When cubic SrHfO3 in Pm-3m is calculated with rSCAN, the volume is 14 Å³/atom.

We ran PET-OMat-S (machine-learned potential) on TiSiC2 in R3m, No. 160 (+2% [0001] uniaxial strain) and found that its volume is 12 Å³/atom.

When Al2B4N5P in Cm, No. 8 (under an applied pressure of 1 GPa) is calculated with r2SCAN+rVV10, the volume is 12 Å³/atom.

In the lab, Pd (Fm-3m) shows a volume of 14.71 Å³/atom (diffraction). When palladium in Fm-3m, No. 225 is calculated with r2SCAN, the volume is 15 Å³/atom.

When WMoSe4 in P-6m2, No. 187 is calculated with optB88-vdW, the volume is 21 Å³/atom.

When Ti4CN3 in Cmmm, No. 65 (under biaxial strain of -0.5% in the (100) plane) is calculated with GFN1-xTB (tight binding), the volume is 9 Å³/atom.

When Fe5Ni in Cmmm, No. 65 (under an applied pressure of 7.5 GPa) is calculated with PBE, the volume is 11 Å³/atom.

We ran MACE-MPA-0 (machine-learned potential) on LaLu2TiO6 in P3m1, No. 156 and found that its volume is 13 Å³/atom.